Calculated properties

Task: estimate the LDA result for gray Se (remark: doubtful: it relaxed to a cell whose proportions differ from the given one's by over 8%).
Answer: single-crystal elastic constant C33 120.5 GPa, single-crystal elastic constant C44 49.45 GPa and VRH Poisson's ratio 0.233
As measured, it has a C33 of 74.1 GPa, a C44 of 14.9 GPa (hexagonal, single crystal, 300 K) and a Poisson's ratio of 0.27 (from measured elastic constants, ultrasonic).

Q: What does r2SCAN give for AgCuCoSn in Pmmm ([010], [100] shear strain component = +3%)?
A: The near-Fermi-level density of states (DOS, window half-width ≈ 0.2 eV) is 0.619 states/eV per atom, the Fermi-surface average of vF is 3.809 10⁵ m/s, the strain energy is 3.602 meV atom⁻¹ and the shearing stress is 2.649 GPa.